Within LDA, Ti4AlN2S [P-6m2] is found to have a density of states within about 0.2 eV of the Fermi energy of 0.480 states/eV per atom.
NbTaCd4N6 [C2] was studied in PBEsol, where its conduction-band effective mass equals 0.44 mₑ.
RuRbKS2Cl4 [I-4m2] was studied in r2SCAN, where its volumetric mass density equals 3.069 g/cc, its average nearest-neighbour interatomic distance equals 2.550 Å, its lattice parameter a equals 7.425 Å, its length of lattice vector c equals 8.470 Å and its average distance from the S site to the atoms in its nearest-neighbour shell equals 2.145 Å.
Within r2SCAN, ScLiCs2Cl6 [P-3m1] is found to have a volumetric mass density of 3.077 g/cc, an average nearest-neighbour interatomic distance of 2.730 Å, a lattice parameter a of 7.313 Å, a length of lattice vector c of 6.180 Å and a mean Sc-site bond distance (CN = 6) of 2.489 Å.
Zr3S2Se4 [R3] was studied in PET-OMat-S+D3(BJ) (machine-learned potential), where its G_VRH equals 27.69 GPa, its aggregate Young's modulus Y (VRH) equals 67.61 GPa, its stiffness matrix element C11 equals 116.8 GPa, its stiffness matrix element C12 equals 25.65 GPa, its stiffness matrix element C13 equals 12.88 GPa and its stiffness matrix element C33 equals 54.83 GPa.
Within HSE06, SnSi3Ge4 [R3m] is found to have an average volume per atom of 23 Å³/atom.
Ta2AlLaO8 [Cmmm] was studied in MS1, where its heat of formation equals -3.0 eV per atom.
Within PBEsol, Al3Rh2Ta [P4/mmm] is found to have a stiffness matrix element C33 of 254.5 GPa, a stiffness matrix element C44 of 127.4 GPa, a Hill-averaged Poisson ratio of 0.281, a speed of sound (longitudinal, polycrystalline) of 5.940 km/s, a S-wave velocity of the polycrystalline material of 3.280 km/s and a θD^el of 449.4 K.
Within HSE06, IrAl5 [Pmmm] (+2.4% biaxial strain in the (010) plane) is found to have a lowest zone-center optical phonon frequency (negative if imaginary) of 105.3 cm^-1.
Within r2SCAN, CdAl4P4Se [R3m] is found to have a heat of formation of -0.7 eV per atom.
Within sX-LDA, Sn2ZrS5Se [P3m1] is found to have a calculated band-gap energy of 1.1 eV.
Within LDA, Pb2VBr6 [C2/m] is found to have an average volume per atom of 27 Å³/atom.
Within PET-OMAD-S (machine-learned potential), InLuSe2 [Cm] is found to have an average volume per atom of 26 Å³/atom.
Ni2W [Immm] was studied in WC, where its density of states within about 0.2 eV of the Fermi energy equals 0.605 states/eV per atom and its avg. Fermi velocity vF equals 4.140 10⁵ m/s.
Ti3S2Se4 [P3m1] was studied in LDA, where its heat of formation equals -1.3 eV per atom.
open-framework Si (Si24) was studied in LDA, where its average volume per atom equals 21 Å³/atom. As measured, Si (Fd-3m) has a volume of 20.02 Å³/atom (298 K, diffraction).
SnAgZr [P6_3mc] was studied in r2SCAN, where its ab-plane electron-phonon resistivity at 300 K equals 139.9 μΩ·cm, its phonon resistivity ρph parallel to c at T = 300 K equals 24.60 μΩ·cm, its electron-phonon coupling constant λ equals 0.390 and its electronic mean free path ℓ at 300 K equals 5.664 nm.
HfSc2MgN4 [P2/m] was studied in PET-OMAD-S (machine-learned potential), where its heat of formation equals -1.8 eV per atom.
MgZn5O6 [P3m1] was studied in r2SCAN, where its lowest zone-center optical phonon frequency (negative if imaginary) equals 53.48 cm^-1, its average high-frequency dielectric constant equals 4.003 and its n∞ (orientational average) equals 2.001.
GaLa2Si2Ge [P-6m2] was studied in MS1, where its density of states within about 0.2 eV of the Fermi energy equals 0.570 states/eV per atom.
B19 PtV [Pmma] (uniaxial strain ∥ [001]: +1.5%) was studied in WC, where its density of states within about 0.2 eV of the Fermi energy equals 1.011 states/eV per atom and its avg. Fermi velocity vF equals 3.096 10⁵ m/s.
Within PBEsol, SnInSr [P6_3mc] (fixed SrHgSn cell) is found to have a density of states within about 0.2 eV of the Fermi energy of 0.788 states/eV per atom.
Ni9Fe2V [Immm] was studied in PBEsol, where its magnetic moment equals 0.7 μB/atom.
MnLiCsTe2 [I-4m2] was studied in PBEsol (remark: not the ground state), where its average volume per atom equals 31 Å³/atom.